Simulation summary

Crystal & Space group & System & experiment & Method & Remark & Result \\
\hline
ordered Hg$_{0.8}$Zn$_{0.2}$Te$_{0.2}$Se$_{0.8}$ & I$\bar{4}$m2 & - & - & r2SCAN+rVV10 & - & magnetic moment 0.00 μ_B/atom \\
ZrSb$_2$ & I4/mcm & - & - & DFT (r2SCAN) & - & calculated energy gap 0.00 eV \\
AgAl3As2Te2 & C2 & - & - & r2SCAN+rVV10 & - & magnetic moment 0.00 μ_B/atom \\
YIn$_3$S$_6$ & R3 & - & - & DFT (r2SCAN) & - & cell volume per atom 23.1 Å³ per atom \\
Ba$_3$Zr$_2$O$_7$ & I4/mmm & - & - & hybrid DFT (HSE06) & - & calculated E$_g$^dir 4.86 eV; calculated fundamental gap including spin–orbit effects 4.70 eV \\
Ag$_{12}$Zn$_{12}$In$_{11}$IrSe$_{36}$ & P1 & - & - & r2SCAN+rVV10 & - & G 16 GPa; tensile modulus 44 GPa \\
beta-BiTaO$_4$ & - & - & band gap = 3.06 eV (powder, UV-vis diffuse reflectance) & an optimally tuned hybrid with spin-orbit coupling & - & calculated energy gap 4.13 eV \\
CdZr(AsO$_4$)$_2$ & I$\bar{4}$m2 & - & - & r2SCAN+rVV10 & - & cell volume per atom 12.1 Å³ per atom \\
Sr$_3$Al$_2$O$_6$ & I4/mmm & - & - & DFT (r2SCAN) & - & surface energy of the most stable (001) termination 0.70 J/m² \\
stibioclaudetite (SbAsO$_3$) & P2$_1$/c & - & - & r2SCAN+rVV10 & - & static ε$_r$ 9.4 \\
W$_2$CuAl$_5$ & P4/mmm & - & - & r2SCAN+rVV10 & - & magnetic moment 0.00 μ_B/atom \\
ordered Ba$_{0.25}$Sr$_{0.75}$O & Pm$\bar{3}$m & rubidium on the strontium site (RbSr) & - & the study of a defect (r2SCAN, against HSE06's band edges, with one trapped carrier's self-interaction removed) & - & ΔE$_f$ of the defect at midgap under optimal growth conditions for its formation -0.87 eV; defect formation energy E$_f$ (most stable site, E$_F$ at mid-gap, growth conditions favoring the defect) -0.87 eV \\
Ca$_2$InPN$_4$ & Pmn2$_1$ & - & - & DFT (LDA) & - & E$_{form}$ -1.00 eV/atom \\
ZrSnO$_4$ & Cmmm & sodium interstitial ($\mathrm{Na_{i}}$) & - & a hydrogen-like model (on r2SCAN's band mass) & a hydrogen-like estimate & donor level below the CBM 0.02 eV; trap depth of the deepest defect level, relative to the nearest band edge 0.02 eV \\
Y$_3$P$_2$S & Immm & - & - & DFT (r2SCAN) & - & mass density 4.47 g/cm3; decomposition energy (negative if stable) -6 meV/atom; cohesive energy per atom 5.76 eV/atom; density of states at the Fermi energy 0.24 per eV per atom \\
ScZr$_2$Si$_2$(2 2 1) slab & P4/mbm & - & - & DFT (r2SCAN) & - & surface energy per unit area 1.89 J/m² \\